Task: estimate the rev-vdW-DF2 result for the (110) surface of CsYHgSe3 (Cmcm) (8.1 Å film).
Answer: EA 3.15 eV

Task: estimate the GGA-PBEsol result for Ag3Sb(100) (No. 59) (12.0 Å slab).
Answer: electronic DOS in a window of about ±0.2 eV centered on the Fermi energy 0.277 states/eV per atom

Task: estimate the DFT-LDA result for Zr2TiSi3O12 (No. 3).
Answer: mean atomic volume 15.1 Å³/atom

Task: estimate the GGA-PBE result for RuNiAl2(110) (No. 123) (10.5 Å slab).
Answer: surface energy 1.96 J/m²

Task: estimate the GGA-PBE result for monoclinic HfO2(010) (5.2 Å slab).
Answer: E_vac − E_VBM 3.90 eV

Experimentally, Na3AuS2 (R-3c) has a = 7.623, c = 16.672 Å (diffraction).
Q: What does GGA-PBEsol give for Na3AuS2 (No. 167)?
A: The lattice parameter a is 7.620 Å and the lattice parameter c is 16.50 Å.

When BaCl2 (Pnma) is measured, the volume is 29.24 Å³/atom (diffraction).
Task: estimate the DFT-LDA result for BaCl2 (No. 62).
Answer: mean atomic volume 26.9 Å³/atom

Task: estimate the PBE+D3(BJ) result for a sheet of HfSnSe4 (No. 10) (1L nanosheet).
Answer: cleaving energy 0.37 J/m²

Q: What does GGA-PBE give for the point defect N_O in wurtzite MgO (No. 186) (with 4.17% nitrogen)?
A: The total spin moment m_s of the cell is 1 Bohr magnetons and the maximum site-projected spin moment is 0.577 Bohr magnetons.

Q: What does HSE give for the point defect Br_S in wurtzite CdS (No. 186) (with 25% bromine) (remark: doubtful)?
A: The total spin moment m_s of the cell is 0.125 Bohr magnetons and the maximum site-projected spin moment is 0.030 Bohr magnetons.

Q: What does HSE give for ordered InP0.5As0.5(11-20) (No. 160) (4.3 Å slab)?
A: The theoretical bandgap is 2.36 eV.

Q: What does r2SCAN+SOC give for ordered In0.4Ga0.2Al0.4P(11-20) (No. 160) (8.0 Å slab) (remark: doubtful: it includes the strain energy of another functional's geometry)?
A: The surface energy is 0.80 J/m².

Task: estimate the GGA-PBEsol result for ordered Hf0.5Zr0.5O2(010) (No. 65) (3.5 Å slab).
Answer: workfunction 5.44 eV

Q: What does GGA-PBE give for ordered In0.5Ga0.5P0.75As0.25 (No. 160)?
A: The theoretical bandgap is 0.00 eV.

Q: What does GGA-PBE give for 3R-LaCuO2(11-20) (5.8 Å slab)?
A: The theoretical E_g (direct) is 1.801 eV.

Q: What does GGA-PBE give for the point defect V_O⁰ (site 2 of 3) in PbRe2O6 (No. 166) (27-site supercell, all Δμ = 0 relative to the elemental phases)?
A: The formation enthalpy is 4.71 eV.

Task: estimate the GGA-PBEsol result for PdNiGaAl(110) (No. 99) (4.2 Å slab).
Answer: workfunction 4.84 eV

Q: What does GGA-PBE give for the (100) surface of Zr4CAs4 (I4/mmm) (9.3 Å film) (remark: doubtful: it includes the strain energy of another functional's geometry)?
A: The surface energy is 0.53 J/m².

Q: What does LAK give for the point defect Bi_S in Cd3S2Se (No. 164) (with 25% bismuth)?
A: The electronic DOS in a window of about ±0.4 eV centered on the Fermi energy is 0.116 states/eV per atom.

Task: estimate the DFT-LDA result for Cd2Al4Se5S3 (Cm).
Answer: theoretical bandgap 1.59 eV

Q: What does r2SCAN0 give for ordered Hf0.25Zr0.5Ti0.25O2 (No. 111)?
A: The theoretical maximum bandgap in the neighbourhood of the Fermi energy is 6.179 eV and the theoretical highest occupied to lowest unoccupied eigenvalue gap is 6.179 eV.

Q: What does HSE give for Sc3GaBAl3N8 (No. 6) (remark: doubtful: it includes the strain energy of another functional's geometry)?
A: The mixing energy relative to Sc3Ga2Al3N8 and Sc3B2Al3N8 in the Pm structure is 34.58 meV atom⁻¹.

Q: What does rev-vdW-DF2 give for a sheet of MoSeTe (No. 8) (1L nanosheet) (remark: doubtful)?
A: The EA is 3.66 eV.

Q: What does GGA-PBE give for SrBa2F6 (No. 164)?
A: The theoretical bandgap is 6.86 eV.

Task: estimate the HSE result for a sheet of SnGeSb4Se8 (C2/m) (1 layer).
Answer: E_vac − E_VBM 5.65 eV

Q: What does GGA-PBE give for cubic ZnS(110) (7.7 Å slab)?
A: The surface energy is 0.40 J/m².

Q: What does PW91 give for NiCo2Ge2(11-20) (No. 156) (3.8 Å slab)?
A: The electronic DOS in a window of about ±0.2 eV centered on the Fermi energy is 1.182 states/eV per atom.

Q: What does r²SCAN give for the point defect N_i⁰ in MnP-type FeP (supercell of 32 atoms, under iron-rich conditions) (remark: doubtful: it includes the strain energy of another functional's geometry)?
A: The formation enthalpy is 3.77 eV.

Task: estimate the GGA-PBE result for Zr2Au(100) (No. 139) (6.6 Å slab).
Answer: theoretical bandgap 0.00 eV

In experiments on ZnO (P63mc), the shear modulus is 44.3 GPa, the Young's modulus is 123.6 GPa (single crystal, 298 K) and the Poisson's ratio is 0.34.
Task: estimate the GGA-PBE result for B3 ZnO.
Answer: Hill shear modulus 40.72 GPa, polycrystalline Young's modulus (Hill) 110.6 GPa, elastic modulus C11 157.4 GPa, elastic modulus C12 116.8 GPa, elastic modulus C44 64.68 GPa and polycrystalline Poisson's ratio ν (Hill average) 0.358

Task: estimate the DFT-LDA result for the point defect V_O⁰ (next to 2 Ge and 1 Si) in ordered Si0.5Ge0.5O2 (No. 65) (24-site supercell, all Δμ = 0 relative to the elemental phases) (remark: doubtful: it includes the strain energy of another functional's geometry).
Answer: formation enthalpy 5.28 eV

Q: What does PET-OMAD-S (machine-learned potential) give for the (100) surface of lautite (CuAsS) (11.3 Å slab)?
A: The surface energy is 0.43 J/m².